Calculated properties

Task: estimate the DFT (PBE) result for monoclinic ordered Sc0.8In0.2N (#12) (ε_[100] = +1%, uniaxial).
Answer: computed smallest valence-to-conduction band gap at the same k-point 1.340 eV

Task: estimate the B3PW91 result for rhombohedral arsenic triiodide (#148).
Answer: computed smallest valence-to-conduction band gap at the same k-point 3.343 eV

Q: What does revTPSS give for wurtzite GaAs (P63mc)?
A: The computed smallest valence-to-conduction band gap at the same k-point is 0.656 eV.
In the lab, GaAs (zincblende, F-43m) shows a band gap of 1.43 eV.

Task: estimate the HSE06@PBE result for a two-dimensional crystal of germanium selenide (+1.5% uniaxial strain along the shortest lattice vector).
Answer: computed smallest valence-to-conduction band gap at the same k-point 1.270 eV

Q: What does BLYP+D3(BJ) give for monoclinic ordered SnS1.5Se0.5 (#8)?
A: The computed smallest valence-to-conduction band gap at the same k-point is 0.806 eV.

Task: estimate the DFT (PBE) result for tetragonal ordered Zn2Sn0.5Si0.5O4 (#82) (using the Zn4GeSiO8 cell parameters).
Answer: computed smallest valence-to-conduction band gap at the same k-point 2.059 eV

Q: What does r2SCAN0 give for orthorhombic SnTi3O8 (#65)?
A: The computed smallest valence-to-conduction band gap at the same k-point is 4.476 eV.

Q: What does DFT (PBEsol) give for rock-salt RbBr (Fm-3m)?
A: The computed smallest valence-to-conduction band gap at the same k-point is 4.254 eV.
In the lab, it shows a band gap of 7.4 eV (rocksalt).

Task: estimate the HSE06@PBE result for orthorhombic Cd3Se2Te (#36) (under biaxial strain of -2% in the (010) plane).
Answer: computed smallest valence-to-conduction band gap at the same k-point 0.973 eV

Q: What does DFT (PBEsol) give for monoclinic In2Al4PAs5 (#8) (using the Ga2Al4PAs5 cell parameters)?
A: The computed smallest valence-to-conduction band gap at the same k-point is 1.401 eV.

Q: What does HSE06@PBE give for trigonal ordered Mg0.5Zn0.5O (#156) (under biaxial strain of +0.5% in the (0001) plane)?
A: The computed smallest valence-to-conduction band gap at the same k-point is 3.454 eV.
When Mg0.5Zn0.5O (alloy, P63mc) is measured, the band gap is 4.5 eV (film).

Task: estimate the LDA+U result for tetragonal Sr3HfTiO7 (#107) (under biaxial strain of +2.4% in the (001) plane).
Answer: computed smallest valence-to-conduction band gap at the same k-point 2.391 eV

Task: estimate the HSEsol result for monoclinic ordered SnS0.5Te0.25Se0.25 (#6).
Answer: computed smallest valence-to-conduction band gap at the same k-point 1.148 eV

Task: estimate the HSE06 hybrid DFT result for hexagonal WSTe (#187) (remark: doubtful: the gap is so narrow that the bands may be crossed or inverted).
Answer: computed smallest valence-to-conduction band gap at the same k-point 0.092 eV

Task: estimate the PBE0@PBE result for trigonal Na2BaMgPNO8 (#143).
Answer: computed smallest valence-to-conduction band gap at the same k-point 7.403 eV

Task: estimate the GW (G0W0 from PBE) result for trigonal TeSe (#154).
Answer: computed smallest valence-to-conduction band gap at the same k-point 0.414 eV
When Se0.5Te0.5 (alloy, P3121) is measured, the optical gap is 0.75 eV (approximate, nominal composition, optical absorption).

Q: What does HSE03 give for orthorhombic ordered Mg0.875Zn0.125S (#65)?
A: The computed smallest valence-to-conduction band gap at the same k-point is 2.998 eV.

Task: estimate the PW91 result for cubic perovskite rubidium lead trichloride (at p = 1 GPa).
Answer: computed smallest valence-to-conduction band gap at the same k-point 1.911 eV

Task: estimate the LDA+U result for a two-dimensional crystal of ferric chloride.
Answer: computed smallest valence-to-conduction band gap at the same k-point 1.711 eV

Q: What does r2SCAN meta-GGA give for tetragonal CaPbSn2O6 (#99) (using the CaPbTi2O6 cell parameters)?
A: The computed smallest valence-to-conduction band gap at the same k-point is 4.330 eV.

Task: estimate the PBE0@PBE result for anti-K2NiF4-type Ca4Sb2O (under biaxial strain of -1% in the (001) plane).
Answer: computed smallest valence-to-conduction band gap at the same k-point 2.649 eV

Q: What does DFT (PBEsol) give for In6AlGaS8 (Amm2) (-2.4% biaxial strain in the (010) plane)?
A: The computed smallest valence-to-conduction band gap at the same k-point is 0.855 eV.

Task: estimate the HSE06@PBE result for hexagonal Zr3Si3N8 (#174) (using the Ge3Si3N8 cell parameters).
Answer: computed smallest valence-to-conduction band gap at the same k-point 2.147 eV

Q: What does DFT-LDA give for h-BN (P63/mmc) (-1.6% uniaxial strain along [11-20]) (remark: doubtful: the cell may not be fully relaxed)?
A: The computed smallest valence-to-conduction band gap at the same k-point is 3.429 eV.
In the lab, BN (hexagonal (layered), P63/mmc) shows a smallest direct gap of 6.42 eV (film, 300 K, photocurrent excitation spectroscopy).

Task: estimate the HSE06@PBE result for tetragonal hafnium silicate (#109) (using the GeSiO4 cell parameters).
Answer: computed smallest valence-to-conduction band gap at the same k-point 5.739 eV

Task: estimate the revTPSS result for rhombohedral ordered Mg0.2Zn0.8S (#160).
Answer: computed smallest valence-to-conduction band gap at the same k-point 2.451 eV

Task: estimate the r2SCAN meta-GGA result for monoclinic ordered ScGa0.5Al0.5O3 (#8) (using the In2GaAlO6 cell parameters).
Answer: computed smallest valence-to-conduction band gap at the same k-point 3.439 eV

Q: What does PBE0@PBE give for orthorhombic ordered Ge0.25Si0.75O2 (#65)?
A: The computed smallest valence-to-conduction band gap at the same k-point is 6.699 eV.

Task: estimate the HSE06 hybrid DFT result for wurtzite magnesium telluride (at p = 1.5 GPa).
Answer: computed smallest valence-to-conduction band gap at the same k-point 3.327 eV
In the lab, MgTe (β, wurtzite, P63mc) at ambient pressure shows a band gap of 3.49 eV (direct).

Q: What does HSE06 hybrid DFT give for Sr2HfSnO6 (Fm-3m)?
A: The computed smallest valence-to-conduction band gap at the same k-point is 5.807 eV.

Task: estimate the GW (G0W0 from PBE) result for cubic GeTiO3 (#221).
Answer: computed smallest valence-to-conduction band gap at the same k-point 3.361 eV

Q: What does HSE06@PBE give for monoclinic SnGeSi4O12 (#5)?
A: The computed smallest valence-to-conduction band gap at the same k-point is 5.547 eV.